r2SCAN meta-GGA run on Ca3Al2Si2 [Immm] finished: volume = 24.5 Å³/atom; vs experiment: volume = 23.85 Å³/atom (diffraction)
r2SCAN meta-GGA run on Ta6IrSb [Pm-3] finished: absorption of a small sphere in water (400 to 700 nm) = 10 μm²/μm³, absorption of a small sphere in water (700 to 1350 nm) = 2.9 μm²/μm³
r2SCAN meta-GGA run on zirconium disulfide [C2/m] finished: electrons per atom (filled shells, Zr 4d) = 2.5, electrons per atom (filled shells, S 3p) = 4.6, band centre from the valence band top (filled shells, S 3p) = -2.31 eV
r2SCAN meta-GGA run on Y7AuS5 [Cmcm] finished: formation energy = -1.92 eV/atom
r2SCAN meta-GGA run on HfAlB4 [P6/mmm] finished: permittivity at 633 nm (ε1) = 2.0, permittivity at 633 nm (ε2) = 12
r2SCAN+rVV10 run on La5ZnTe4 [I4/m] finished: field gradient Vzz (Zn) = -1.80 ×10²¹ V/m², field gradient's asymmetry (Zn) = 0.00, quadrupole coupling size (Zn) = 5.31 MHz, highest NQR line (Zn) = 1.59 MHz, field gradient Vzz (Te) = 3.92 ×10²¹ V/m², field gradient's asymmetry (Te) = 0.55
r2SCAN meta-GGA run on MnCu5In2 [P4/mmm] finished: field gradient Vzz (Mn) = -0.54 ×10²¹ V/m², field gradient's asymmetry (Mn) = 0.00, quadrupole coupling size (Mn) = 4.32 MHz, highest NQR line (Mn) = 1.30 MHz
r2SCAN meta-GGA run on Fe2Rh5Cu [I4/mmm] finished: site moments (Fe) = 3.37 μB, site moments (Cu) = 0.19 μB
r2SCAN meta-GGA run on Cs2NbF7 [C2/c] finished: mean electron effective mass = 26.00 m_e
r2SCAN meta-GGA run on Ni2GaAl [P4/mmm] finished: mean Bader basin volume (Ni) = 14.8 Å³, mean Bader basin volume (Ga) = 12.0 Å³, mean Bader basin volume (Al) = 5.8 Å³
r2SCAN meta-GGA run on RbAc2NpO6(O2) [P2/m] finished: mean electron effective mass = 5.80 m_e
r2SCAN+rVV10 shifted to the HSE06 gap run on CsTl4Cl5 [Immm] finished: refractive index at 589 nm (along a) = 2.05, refractive index at 589 nm (along b) = 2.04, refractive index at 589 nm (along c) = 2.04
r2SCAN meta-GGA run on CaBe2Ge2-type SrPt2As2 finished: mean Bader charge (Sr) = 1.45 e, mean Bader charge (Pt) = -0.69 e, mean Bader charge (As) = -0.04 e
r2SCAN+U run on RbNa2PuI6 [R3] finished: energy above hull = 26 meV/atom, density = 4.29 g/cm³
r2SCAN meta-GGA run on Y5SeS4 [C2/m] finished: electrons per atom (filled shells, Y 4d) = 2.2, electrons per atom (filled shells, Se 4p) = 4.6, band centre from the Fermi level (filled shells, Se 4p) = -5.11 eV, electrons per atom (filled shells, S 3p) = 4.6, band centre from the Fermi level (filled shells, S 3p) = -5.62 eV
r2SCAN+U run on Na2BaNpCl8 [P2/m] finished: formation energy = -2.25 eV/atom